AsOF (Pnma, orthorhombic) was studied in r2SCAN+D3(BJ), where its ΔHf equals -1.69 eV atom⁻¹.

MnFe2Si (Fm-3m) (-1.5% biaxial strain in the (001) plane) was studied in DFT (PBEsol), where its volumetric mass density equals 7.622 g/cm³, its mean nearest-neighbour distance equals 2.398 Å, its shortest center-to-vertex distance in the Mn coordination polyhedron equals 2.398 Å, its distance from Mn to its farthest first-shell neighbor equals 2.398 Å and its ε⊥ (normal to the (001) plane) equals 2.678 %.

Within PBE+U, EuOsGa₃ (Pm-3m, cubic) is found to have a ΔHf of -0.25 eV atom⁻¹.

Within MACE-MPA-0 (machine-learned potential), W₂B₃ (Cmcm, orthorhombic) is found to have a modulus of rigidity (Hill average) of 170.1 GPa, a Hill-averaged Young's modulus of 439.3 GPa, a Poisson's ratio (Voigt–Reuss–Hill average) of 0.291, a polycrystalline longitudinal sound velocity of 6.385 km s⁻¹, a transverse elastic wave velocity in the polycrystal of 3.467 km s⁻¹ and a Debye temperature from elastic constants of 545.9 K.

Within SG4, InGa₅P₂Sb₄ (P3m1, trigonal) is found to have a V/N of 26.4 Å3/atom.

ZnCdGe2P3As (P1) was studied in r2SCAN meta-GGA, where its V/N equals 21.8 Å3/atom.

Within HSE06 hybrid DFT, Pb6SSeTe4 (Cm) (-2% biaxial strain in the (100) plane) is found to have a theoretical minimum vertical band gap of 0.898 eV, a strain energy per atom of 8.282 meV per atom and a ⟨σ∥⟩ (tension positive) of -2.170 GPa.

HgSiSe (P3m1, trigonal) (at 3 GPa) was studied in MS-PBEl, where its V/N equals 21.1 Å3/atom.

Ag₂CuPS₄ (Ama2, orthorhombic) was studied in DFT (PBEsol), where its ΔHf equals -0.23 eV atom⁻¹.

VSn₄Te₁₀ (P-3m1, trigonal) was studied in TASK, where its average DOS within approximately ±0.4 eV of the Fermi level equals 0.612 states/eV per atom, its DOS spin polarization near EF equals 21.05 % and its largest single-site spin moment (m_max) equals 2.464 Bohr magnetons.

Au₂CdGeS₄ (Pmn2₁, orthorhombic) was studied in DFT (PBEsol), where its theoretical energy band gap equals 0.84 eV.

Within PET-OMat-S (machine-learned potential), TiNi₅ (C2/m, monoclinic) is found to have a V/N of 11.4 Å3/atom.

Cd3HgSTe3 (R3m) (on the lattice of Pb3HgSTe3) was studied in HSEsol (remark: doubtful: a control may not isolate what it is meant to, or may not be quite as described), where its theoretical energy band gap equals 0.00 eV.

BaZrPbO5 (C2/c) (+1% biaxial strain in the (100) plane) was studied in HSE06 hybrid DFT, where its theoretical energy band gap equals 2.67 eV.

In experiments on CdCr2Se4 (Fd-3m), the volume is 22.12 Å³/atom (diffraction). spinel cadmium selenochromite (Fd-3m, cubic) was studied in DFT (PBEsol), where its V/N equals 21.8 Å3/atom.

BaAl₂ZrO₆ (P2₁/c, monoclinic) (+2.4% biaxial strain in the (001) plane, other dimensions held) was studied in DFT (PBEsol), where its strain energy per atom equals 12.55 meV per atom and its ⟨σ∥⟩ (tension positive) equals 6.298 GPa.

Within DFT (PBEsol), Hf₃Si₂ (P4/mbm, tetragonal) is found to have an average DOS within approximately ±0.2 eV of the Fermi level of 0.682 states/eV per atom.

Mn₁₃Fe₃ (Amm2, orthorhombic) (+2.4% biaxial strain in the (100) plane) was studied in HSE06 hybrid DFT (remark: doubtful: the run may have ended in a false, metastable or unconverged electronic or spin state), where its net spin moment equals 2.58 μB/atom.

Within r2SCAN meta-GGA, ordered Ga₀.₅Al₀.₅N (Cm, monoclinic) is found to have a V/N of 10.9 Å3/atom.

Within r2SCAN meta-GGA, K2WF6 (P-62m) is found to have an average DOS within approximately ±0.2 eV of the Fermi level of 0.989 states/eV per atom.

thortveitite (scandium pyrosilicate) (at 7.5 GPa) was studied in HLE17, where its theoretical minimum vertical band gap equals 4.942 eV.

Within PET-MAD-S 1.6 (machine-learned potential), SrCa3Po4 (Pm-3m) (+1.5% biaxial strain in the (110) plane) is found to have a strain energy per atom of 3.542 meV per atom and a ⟨σ∥⟩ (tension positive) of 1.044 GPa.

CdGe₄Se₅ (I4/mmm, tetragonal) was studied in optPBE-vdW, where its V/N equals 23.5 Å3/atom.

Zr₆AlCrO₂ (Amm2, orthorhombic) was studied in r2SCAN meta-GGA, where its unit-cell parameter a equals 8.830 Å, its length of lattice vector b equals 3.351 Å, its c-axis length equals 11.40 Å, its volumetric mass density equals 6.480 g/cm³, its mean nearest-neighbour distance equals 2.395 Å and its shortest center-to-vertex distance in the Zr coordination polyhedron equals 2.277 Å.

HfRuFeGe (F-43m) (on the lattice of TiRuFeGe) was studied in r2SCAN meta-GGA, where its largest single-site spin moment (m_max) equals 0.000 Bohr magnetons and its optical transition energy (median) equals 2.793 eV.

wolframite-type scandium orthotantalate was studied in r2SCAN meta-GGA, where its ΔHf equals -3.51 eV atom⁻¹.

Within TASK, Li₂TlAsS₄ (I-42m, tetragonal) (+1.5% biaxial strain in the (100) plane) is found to have an optical transition energy (median) of 7.081 eV.

Within HSE06 hybrid DFT, ordered PbI₁.₅Br₀.₅ (P-3m1, trigonal) is found to have a ΔHf of -0.61 eV atom⁻¹.

NbMo₈ (I4/mmm, tetragonal) (+1% biaxial strain in the (001) plane, other dimensions held) was studied in r2SCAN meta-GGA, where its theoretical energy band gap equals 0.00 eV.

Within GLLB-SC, Hg₃SnSe₂Br₆ (C2/m, monoclinic) is found to have a hole eff. mass (directional harmonic avg.) of 0.990 m₀.

Ni3CuO (Pm-3m) was studied in BEEF-vdW, where its incompressibility equals 154 GPa.

Within RPA@r2SCAN, Ta₂In₂C (R-3m, rhombohedral) is found to have a ΔHf of -0.38 eV atom⁻¹.